Simulation summary

According to r2SCAN+SOC, Y$_{3}$ScPt$_{4}$Ag$_{4}$ (Cm) (uniaxial [100] strain of +1.2%) has a density of states within about 0.4 eV of the Fermi level of 0.445 states/eV per atom.
At the DFT-PBEsol level, Ga$_{3}$B$_{5}$N$_{6}$Sb$_{2}$ (Pm) (pressure: 7.5 GPa) shows a longest distance from B to its first shell of neighbours of 1.542 Å and a change in volume of -13.53 %.
At the DFT-PBEsol level, AuAl (P2$_{1}$/m) (+1.5% axial strain along [001] at fixed cross-section) shows a density of states within about 0.2 eV of the Fermi level of 0.238 states/eV per atom, an energy relative to the unstrained cell of 2.444 meV/atom and a uniaxial stress, positive in tension of 2.975 GPa.
At the DFT (r2SCAN) level, ordered Zr$_{0.75}$Ti$_{0.25}$S$_{2}$ (R-3m) shows a computed band gap of 0.85 eV.
According to PET-OMAD-S+D3(BJ) (machine-learned potential), SiH$_{8}$ (I-4m2) has a lowest optical phonon at the zone centre (negative if imaginary) of 38.20 cm⁻¹.
At the hybrid DFT (HSE06) level, CsAuO (Cmcm) shows a density of 5.989 g/cm³, a mean distance to the nearest neighbour of 2.328 Å, a lattice constant a of 5.698 Å, a lattice constant b of 11.00 Å, a lattice constant c of 6.118 Å and a mean distance from the O site to its 2 nearest neighbours of 2.011 Å. Experiment gives CsAuO (tetragonal, KAgO type, I-4) a density of 7.21 g/cm³ (X-ray).
At the EV93 level, La4SiGeBr4 (P2/m) (+3.6% shear strain between [100] and [010]) (remark: doubtful) shows a hole mass (harmonic mean over directions) of 0.991 m_e.
At the PBEsol+SOC level, Y$_{3}$SiC (Pm-3m) shows a density of states within about 0.2 eV of the Fermi level of 0.430 states/eV per atom.
At the hybrid DFT (HSE06) level, indium orthoniobate (Cc) shows a density of 6.175 g/cm³, a mean distance to the nearest neighbour of 1.932 Å, a lattice constant a of 9.674 Å, a lattice constant b of 10.39 Å, a lattice constant c of 7.512 Å and a β of the conventional cell of 129.3 °.
At the hybrid DFT (HSE06) level, Ta2Ir5RuGe4 (I4/mmm) shows a volume of 14.5 Å³ per atom.
According to DFT (r2SCAN), PbHg$_{3}$SSe$_{3}$ (P3m1) has a hole mass (harmonic mean over directions) of 0.335 m_e.
According to DFT (r2SCAN), V$_{3}$Fe (Pm-3n) (fixed V$_{3}$Rh cell) has a spin polarisation near the Fermi level of -25.56 % and a largest spin moment on one atom of 2.146 μB.
According to DFT-PBEsol, alpha-chromium metal has a density of states within about 0.2 eV of the Fermi level of 0.694 states/eV per atom and a mean Fermi velocity of 5.285 10⁵ m/s.
At the BEEF-vdW level, Mn3Co4Ge (P4/mmm) shows a computed band gap of 0.00 eV.
According to DFT-PBEsol, Fe$_{3}$Pd$_{2}$Ni (Imma) has a bulk modulus of 202 GPa.
According to PET-OMat-S (machine-learned potential), SrCo$_{6}$As$_{2}$ (P4/mmm) has a shear modulus (Hill average) of 31.25 GPa, a Young's modulus (Hill average) of 83.96 GPa, an elastic constant C11 of 162.5 GPa, an elastic constant C12 of 19.23 GPa, an elastic constant C13 of 85.47 GPa and an elastic constant C33 of 97.80 GPa.
At the DFT (r2SCAN) level, TaFeRh$_{6}$ (P4/mmm) shows a net magnetic moment of 0.49 μB per atom.
According to HISS, CdNiC2O6 (R-3) has a hole mass (harmonic mean over directions) of 1.589 m_e and a largest spin moment on one atom of 1.797 μB.
According to EAM (force field), TiTa$_{7}$ (P4/mmm) has a volume of 18.0 Å³ per atom.
According to GAM, TaW5Mo (Fmm2) has a volume of 16.2 Å³ per atom.
At the PET-OMat-S (machine-learned potential) level, ordered GeSe$_{0.8}$Te$_{0.2}$ (I4/mmm) shows a formation energy of -0.16 eV per atom.
At the DFT-PBEsol level, SrFeRuO$_{6}$ (P312) (remark: doubtful) shows a volume of 12.8 Å³ per atom.
According to DFT (r2SCAN), Cu$_{2}$TiSeTe$_{2}$ (Cmc2$_{1}$) (uniaxial [010] strain of -1.5%) has a lattice constant a of 12.82 Å, a lattice constant b of 6.348 Å, a lattice constant c of 6.307 Å, a density of 6.591 g/cm³, a mean distance to the nearest neighbour of 2.461 Å and a shortest distance from Te to its first shell of neighbours of 2.632 Å.
At the HSE06+D3(BJ) level, AsSb$_{3}$S$_{3}$Te$_{3}$ (Pm) shows a computed band gap of 0.45 eV.
According to DFT (r2SCAN), AgSc$_{2}$AsSe$_{2}$ (I-4m2) has an elastic constant C13 of 49.24 GPa, an elastic constant C33 of 55.77 GPa, an elastic constant C44 of 9.88 GPa, a Poisson's ratio (Hill average) of 0.426, a longitudinal speed of sound in a polycrystal of 3.899 km/s and a transverse speed of sound in a polycrystal of 1.402 km/s.
At the M05 level, TlSbP$_{2}$S$_{6}$ (P2$_{1}$) shows a computed band gap of 3.76 eV. Measurements on it find a band gap of 2.34 eV (powder, diffuse reflectance).
According to hybrid DFT (HSE06), BaSiSb$_{2}$O$_{8}$ (C2/m) has a density of 5.021 g/cm³, a mean distance to the nearest neighbour of 1.880 Å, a lattice constant a of 8.358 Å, a lattice constant b of 5.434 Å, a lattice constant c of 7.831 Å and a β of the conventional cell of 93.09 °.
According to evGW@r2SCAN, calcium tungsten oxide (I4$_{1}$/a) has a computed smallest direct gap of 7.090 eV and a median energy of the optical transitions of 11.74 eV.
According to hybrid DFT (HSE06), UCuC$_{2}$ (P4/nmm) (remark: doubtful) has a formation energy of -0.12 eV per atom.
At the hybrid DFT (HSE06) level, Cu$_{2}$CdSnS$_{2}$Se$_{2}$ (Fmm2) shows a volume of 23.1 Å³ per atom.
According to CHGNet 0.3.0 (machine-learned potential), HfScIr$_{2}$ (P4$_{2}$/mmc) (uniaxial [100] strain of +1.2%) has a volume of 17.4 Å³ per atom.
At the DFT (r2SCAN) level, Ti$_{6}$Nb$_{3}$FeRu$_{2}$ (Cmmm) shows a density of states within about 0.4 eV of the Fermi level of 0.799 states/eV per atom.